PBEsol run on In₂PAs (P4̄m2), +1.2% biaxial strain in the (001) plane finished: volume = 27 Å³/atom
PBE run on Ga4AsSb3 (R3m) finished: volume = 29 Å³/atom
SevenNet-l3i5 (machine-learned potential) run on KBiRu₂O₆ (Imm2), -3% uniaxial strain along [001] finished: volume = 12 Å³/atom
PET-OMAD-S (machine-learned potential) run on Co₄NiSi₁₀ (R3̄m), +0.8% biaxial strain in the (10-10) plane finished: volume = 13 Å³/atom
MACE-MPA-0 (machine-learned potential) run on Ge2N2O (Cmc21) finished: volume = 14 Å³/atom [experiment: volume 13.68 Å³/atom (diffraction)]
PBE run on cubic perovskite CsCaF3 (Pm-3m), +3% biaxial strain in the (001) plane finished: volume = 20 Å³/atom
PBE+D2 run on Nb2O5 (C2/m) (remark: doubtful: it relaxed to a cell whose proportions differ from the given one's by over 8%) finished: volume = 17 Å³/atom [experiment: Nb2O5 (C2/c): volume 11.91 Å³/atom (diffraction)]
PBE run on LuCu₄Al₈ (I4/mmm), -0.5% biaxial strain in the (001) plane finished: volume = 15 Å³/atom
PBEsol run on AlTaN₂O (C2/m) finished: volume = 12 Å³/atom
PET-MAD-S 1.6 (machine-learned potential) run on TaTi₃Si₄ (Pmmm) finished: volume = 15 Å³/atom
PBE run on Ir₂NiSi₆ (Immm) finished: volume = 15 Å³/atom
revTPSS run on cubic CaTiO₃ finished: volume = 12 Å³/atom [experiment: CaTiO3 (Pnma): volume 11.17 Å³/atom (diffraction)]
PET-OMAD-S (machine-learned potential) run on Ag2HgSiTe4 (I-42m) finished: volume = 31 Å³/atom
PET-OMat-S (machine-learned potential) run on Cs₂NaYCl₆ (P4/mmm), P4/mmm order with 67% unlike pairs finished: volume = 33 Å³/atom [experiment: Cs2NaYCl6 (Fm-3m): volume 30.97 Å³/atom (diffraction)]
MACE-MPA-0 (machine-learned potential) run on InSe (I4/mcm) finished: volume = 29 Å³/atom
PET-OMat-S (machine-learned potential) run on Ti2N2O (Cmc21), -1.5% uniaxial strain along [100] finished: volume = 17 Å³/atom
LDA run on GeSi₃ (Pmc2₁) finished: volume = 20 Å³/atom
PET-OMAD-S (machine-learned potential) run on NaBi₂ (Fd3̄m) finished: volume = 33 Å³/atom
PBEsol run on Ga₆P₅As (P4̄m2), +0.5% uniaxial strain along [100] finished: volume = 21 Å³/atom
PBE run on Ta2Se5 (Cmmm) finished: volume = 29 Å³/atom
PBEsol run on stannite Cu2CdSnS4 (I-42m) finished: volume = 21 Å³/atom
PBE run on cubic perovskite CaHfO₃ (Pm3̄m) finished: volume = 14 Å³/atom
PBEsol run on AlYO3 (P3m1), at 6 GPa finished: volume = 11 Å³/atom [experiment: AlYO3 (P63/mmc) at ambient pressure: volume 12.34 Å³/atom (diffraction)]
PET-OMat-S+D3(BJ) (machine-learned potential) run on Cd₂Zn₃S₅ (R3m), -1% biaxial strain in the (11-20) plane finished: volume = 21 Å³/atom
optB88-vdW run on CsRbCu2Hf2N4 (I-42m), +1.5% biaxial strain in the (001) plane finished: volume = 20 Å³/atom
r2SCAN run on NiInCu (I4mm), at 3 GPa finished: volume = 14 Å³/atom
PET-OMat-S (machine-learned potential) run on La₇Pd₃ (P6₃mc) finished: volume = 31 Å³/atom
Stillinger-Weber (force field) run on HgZnSTe (R3m) finished: volume = 27 Å³/atom
PBE+D3(BJ) run on WTiSSe₃ (P3m1) finished: volume = 20 Å³/atom
PET-MAD-S 1.6 (machine-learned potential) run on W₂Mo₂GeSi₇ (P4mm) finished: volume = 14 Å³/atom
rev-vdW-DF2 run on RuPt (P6̄m2), at 4 GPa finished: volume = 14 Å³/atom
PBEsol run on SrCdF₄ (R3̄m), at 8 GPa finished: volume = 13 Å³/atom